DFT results

* Si7C (I-42m): DFT (PBEsol) lowest q = 0 optical phonon frequency ν$_{opt}$ (minus sign if imaginary) 157.0 cm^-1, direction-averaged lattice contribution to the thermal conductivity at 300 K 73.79 W m-1 K-1, basal-plane (⊥ c) lattice thermal conductivity at T = 300 K 77.58 W m-1 K-1, lattice thermal conductivity κ$_L$ along c at 300 K 66.22 W m-1 K-1, mean phonon thermal conductivity κ$_{ph}$ at 300 K, excluding phonon-isotope scattering 77.17 W m-1 K-1
* PbZr$_2$AsTe$_2$ (P$\bar{4}$m2): DFT (LDA) enthalpy of formation -0.8 eV/atom
* RhPt5 (Cmmm): DFT (PBEsol) calculated energy band gap 0.0 eV
* hexagonal boron nitride, -0.5% uniaxial strain along [11-20]: r²SCAN+rVV10 average volume per atom 9 Å³/atom [experimental value: unstrained BN (P63/mmc): volume 9.04 Å³/atom (diffraction)]
* AlIn$_2$Y$_2$N$_5$ (R$\bar{3}$m), +3% shear strain between [0001] and [11-20]: DFT (r2SCAN) elastic strain energy 3.232 meV/atom, shear stress τ 2.751 GPa
* Al$_3$Fe$_2$Ca (P4/mmm), +2.25% shear strain between [110] and [001]: PBEsol+DMFT maximum dynamically screened moment of a d shell in the paramagnetic state 1.154 Bohr magnetons, largest instantaneous d-shell moment m$_{inst}$ 1.982 Bohr magnetons, quasiparticle mass renormalization 2.499
* SnBaAs (P2$_1$/m): DFT (r2SCAN) (remark: doubtful: the k-mesh, or the interpolation on it, may be too coarse) mean NN distance 3.003 angstrom, lattice parameter along the a axis 4.463 angstrom, b 4.305 angstrom, c-axis length 10.49 angstrom
* Cu$_3$Ru$_5$ (P$\bar{6}$m2), on the lattice of Ru5Pt3: DFT (LDA) calculated energy band gap 0.0 eV
* Al2B2P3Sb (R3m): hybrid DFT (HSE06) calculated minimum direct band gap 1.439 eV, orientationally averaged effective hole mass (harmonic average) 0.300 m0
* BaRbSb (P6$_3$/mmc): hybrid DFT (HSE06) calculated minimum direct band gap 1.083 eV
* TaV$_2$C$_2$ (C2/c): hybrid DFT (HSE06) enthalpy of formation -0.6 eV/atom
* LaPtGa (P63/mmc): DFT (PBEsol) bulk modulus B$_0$ 89 GPa
* ordered Ba$_{0.5}$Sr$_{0.5}$Te (R3m): DFT (LDA) (remark: doubtful: it includes the strain energy of another functional's geometry) enthalpy of formation -1.7 eV/atom
* AgNa2BiBr6 (R3): DFT (r2SCAN) (remark: without LO-TO splitting) top zone-centre optical mode 160 cm^-1
* Hf2PdN (R3m): hybrid DFT (HSE06) calculated energy band gap 0.0 eV
* Ba$_2$TlKBr$_6$ (R3), on the lattice of KTlPb2Br6: hybrid DFT (HSE06) mean NN distance 3.132 angstrom, mean distance between the barium site and the 6 closest atoms 3.157 angstrom
* Zr3N4 (R-3m): GW (G0W0@HSE06) calculated energy band gap 1.7 eV [experimental value: Zr3N4 (cubic (c-Zr3N4), I-43d): band gap 1.6 eV]
* PtLaGeN (P4/nmm): DFT (PBEsol) ab-plane electron-phonon resistivity at 300 K 64.06 μΩ-cm, phonon-limited electrical resistivity ρ$_c$ at 300 K 37.92 μΩ-cm, electron-phonon coupling strength λ 0.424, electron mean free path λ (300 K) 4.840 nm
* Ga$_2$MoVTa$_2$ (P$\bar{4}$m2), on the lattice of Hf2VMoGa2: DFT (PBEsol) (remark: without LO-TO splitting) top zone-centre optical mode 269 cm^-1
* AgCd2AlS4 (I-42m): PET-OMat-S+D3(BJ) (machine-learned potential) elastic constant C$_{44}$ 23.43 GPa, Voigt-Reuss-Hill Poisson ratio ν$_{VRH}$ 0.378, longitudinal wave speed c$_L$ in a polycrystal 4.431 km/s, shear sound speed (polycrystalline) 1.965 km/s, Debye temperature Θ$_D$ from the average sound velocity 232.4 K
* Hf$_3$Sr$_2$S$_8$ (C2/m): DFT (r2SCAN) static dielectric constant 18
* ZrTaW8 (P-1): DFT (PBEsol) N(E) within ~0.2 eV of E$_F$ 0.448 states/eV per atom, arithmetic mean of the Voigt and Reuss shear moduli 121.8 GPa, Young's modulus (Voigt–Reuss–Hill average) 318.8 GPa, Voigt-Reuss-Hill Poisson ratio ν$_{VRH}$ 0.309, longitudinal wave speed c$_L$ in a polycrystal 4.971 km/s, shear sound speed (polycrystalline) 2.614 km/s
* LuScIn4S8 (C2/m), -3% biaxial strain in the (010) plane: DFT (r2SCAN) N(E) within ~0.4 eV of E$_F$ 0.379 states/eV per atom, elastic strain energy 9.601 meV/atom, average in-plane stress (tensile positive) -1.899 GPa
* kesterite copper cadmium germanium sulfide: vdW-DF-C09 orientationally averaged effective hole mass (harmonic average) 0.205 m0
* In$_3$Y (P6$_3$/mmc): MS0 average volume per atom 24 Å³/atom [experimental value: In3Y (Pm-3m): volume 24.33 Å³/atom (diffraction)]
* ZnScRbBr$_6$ (P312): DFT (r2SCAN) mass density 3.594 g/cc, mean NN distance 2.721 angstrom, lattice parameter along the a axis 6.827 angstrom, c-axis length 7.730 angstrom, mean distance between the zinc site and the 6 closest atoms 2.627 angstrom
* Ca$_2$TeCl$_2$ (P$\bar{3}$m1), on the lattice of Sr2TeCl2: DFT (PBEsol) (remark: without LO-TO splitting) top zone-centre optical mode 194 cm^-1
* YScAg4 (C2/m): DFT (r2SCAN) N(E) within ~0.2 eV of E$_F$ 0.381 states/eV per atom
* ZnRbNaS$_2$ (P3m1): DFT (r2SCAN) (remark: doubtful) orientationally averaged effective hole mass (harmonic average) 1.531 m0
* TaW4 (R-3m), +1% biaxial strain in the (11-20) plane: HISS calculated energy band gap 0.0 eV
* AlBPSb (P3m1), +1% biaxial strain in the (0001) plane: DFT (PBEsol) elastic strain energy 2.567 meV/atom, average in-plane stress (tensile positive) 2.119 GPa
* PH$_2$F$_3$ (Cmcm), at 2 GPa: rVV10 lowest q = 0 optical phonon frequency ν$_{opt}$ (minus sign if imaginary) -42.72 cm^-1